Calculated properties

Q: What does PBE give for the (100) face of tetragonal hafnium dioxide (d_slab = 3.5 Å) (remark: doubtful: it includes the strain energy of another functional's geometry)?
A: The surface energy is 0.92 J/m².

Task: estimate the rev-vdW-DF2 result for the V_Mo (q = 0) defect in 2H-molybdenum diselenide (P6_3/mmc) (Mo-rich limit, 24-atom supercell) (remark: doubtful: it includes the strain energy of another functional's geometry).
Answer: formation energy 5.02 eV

Q: What does PET-OMat-S (machine-learned potential) give for the Cd_Ga defect (next to 3 In and 6 La) in In3La3TlGa2 (P3) (1 in every 6 substituted)?
A: The substitution energy is 0.52 eV.

Q: What does SevenNet-l3i5+D3(BJ) (machine-learned potential) give for a neutral H interstitial in Pb2HfZrO6 (R3m) (30-atom cell, from the pure elements)?
A: The formation energy is 2.07 eV.

Q: What does PW91 give for Ti2GeO6 (C2) (remark: doubtful)?
A: The hole mass (harmonic mean over directions) is 2.445 m_e.

Task: estimate the PBEsol result for the V_Hf (q = 0) defect in ordered Hf0.25Ti0.75N (Pmmm) (32 atoms/cell).
Answer: density of states within about 0.4 eV of the Fermi level 0.386 states/eV per atom

Task: estimate the r²SCAN+rVV10 result for the V_Ga (q = 0) defect (site 4 of 4) in ordered GaTe0.5Se0.25S0.25 (P3m1) (32-atom cell, chemical potentials of the pure elements) (remark: doubtful: it includes the strain energy of another functional's geometry).
Answer: formation energy 2.16 eV

Task: estimate the PBEsol result for the (100) surface of TiWO5 (Pmn21) (3.8 Å film).
Answer: ionization potential 6.89 eV

Q: What does rev-vdW-DF2 give for an isolated sheet of ordered InTe0.5Se0.5 (P6_3mc) (number of layers: 1)?
A: The calculated band gap is 1.05 eV.

Q: What does PET-OMat-S (machine-learned potential) give for ordered In0.25Ga0.25Al0.5Sb0.5As0.5 (Pm)?
A: The longitudinal speed of sound in a polycrystal is 4.377 km/s, the transverse speed of sound in a polycrystal is 2.498 km/s and the elastic Debye temperature is 271.3 K.

Task: estimate the PBE result for the V_O (q = 0) defect (next to 1 Si) in ordered Hf0.5Zr0.5Si0.5Ge0.5O4 (I-4m2) (36-atom cell, chemical potentials of the pure elements) (remark: doubtful: it includes the strain energy of another functional's geometry).
Answer: formation energy 5.46 eV

Task: estimate the HSE06@PBE result for the (11-20) face of ordered Cs0.5Rb0.5F (R-3m) (d_slab = 6.3 Å).
Answer: calculated band gap 5.81 eV

Q: What does LDA give for the (001) face of germanium (H-passivated thin film, t = 10.0 Å)?
A: The electron affinity is 3.16 eV.

Q: What does WC give for the Te_Se defect in Cu3Se2 (Cm) (1 in every 12 substituted) (remark: doubtful)?
A: The density of states within about 0.4 eV of the Fermi level is 0.567 states/eV per atom.

Task: estimate the r²SCAN result for Pd3PtS4 (Fmmm) (remark: doubtful: the gap is so narrow that the bands may be crossed or inverted).
Answer: calculated band gap 0.02 eV

Q: What does PBE+D3(BJ) give for the Bi_Te defect (6-fold site) in Sb2STe2 (R3m) (1 in every 14 substituted)?
A: The lattice constant a is 4.146 Å, the lattice constant c is 28.84 Å, the mean distance from the doped site to its 6 nearest neighbours is 3.129 Å and the change in volume per atom is -0.437 %.

Q: What does rigid-ion Morse (force field) give for the (110) face of anatase-type zirconium oxide (d_slab = 4.2 Å)?
A: The surface energy is 2.71 J/m².
As measured, ZrO2 (amorphous) has a mean surface energy of 0.7 J/m² (surface enthalpy, derived from calorimetric data).

Task: estimate the PBE result for delta′-dititanium nitride (remark: doubtful: it includes the strain energy of another functional's geometry).
Answer: formation energy -1.30 eV per atom
As measured, Ti2N (P42/mnm) has a formation enthalpy of -397.4 kJ/mol (handbook value quoted as experimental).

Q: What does r²SCAN give for the Fe_V defect in A15 trivanadium silicide (1 in every 24 substituted)?
A: The density of states within about 0.4 eV of the Fermi level is 1.075 states/eV per atom.

Q: What does PBE give for B2NSb (P3m1)?
A: The density of states within about 0.4 eV of the Fermi level is 0.228 states/eV per atom and the highest zone-centre vibration of the computed cell is 923.7 cm⁻¹.

Q: What does PBEsol give for a (111)-oriented slab of molybdenum (approximately 10 Å thick, with Ag on the outermost Mo sites)?
A: The mean distance to the nearest neighbour is 2.626 Å, the height between the outermost atoms is 9.284 Å and the distance from a replaced site to the nearest atom of the rest of the film is 2.800 Å.

Q: What does r²SCAN give for the F_O defect in alpha-quartz silicon dioxide (P3_221) (1 in every 18 substituted) (remark: doubtful: the result may have an error that comes from the set-up or the analysis)?
A: The mean distance from the doped site to its 2 nearest neighbours is 2.071 Å.

Q: What does PBEsol give for Zr3GeO8 (P2/m)?
A: The mean distance from Zr to its 6 nearest neighbours is 2.089 Å.

Task: estimate the LAK result for the F_N defect (next to 3 Ti and 3 Zr) in HfZrTiN3 (P3m1) (1 in every 12 substituted).
Answer: density of states within about 0.4 eV of the Fermi level 0.365 states/eV per atom

Task: estimate the PBEsol result for the (11-20) face of ordered Cd0.4Zn0.6S (R3m) (d_slab = 3.9 Å).
Answer: surface energy 0.35 J/m²

Q: What does PW91 give for Au2Cu (P-3m1)?
A: The volume is 16.4 Å³ per atom.

Task: estimate the PBE result for the (10-11) surface of BaCd2Sb2 (P-3m1) (3.7 Å film).
Answer: mean distance to the nearest neighbour 2.981 Å, distance between the film's outermost nuclei 1.206 Å and shortest distance between two atoms 2.858 Å

Q: What does SCAN give for LuFeNiB2C (I-4m2) (remark: doubtful: it includes the strain energy of another functional's geometry)?
A: The energy of mixing from LuNi2B2C and LuFe2B2C in the I4/mmm structure is 39.57 meV/atom.

Task: estimate the LDA result for the (100) face of BaNi2P2 (I4/mmm) (d_slab = 5.9 Å).
Answer: work function 3.56 eV

Q: What does r²SCAN+D4 give for the (110) surface of LaOBiTe2 (P4/nmm) (4.2 Å film) (remark: doubtful: it includes the strain energy of another functional's geometry)?
A: The surface energy is 0.39 J/m².

Q: What does MACE-MPA-0+D3(BJ) (machine-learned potential) give for Sc2GaAlO6 (R3)?
A: The bulk modulus is 191 GPa.

Q: What does MS2 give for SiGe7 (R3)?
A: The density of states within about 0.4 eV of the Fermi level is 0.134 states/eV per atom.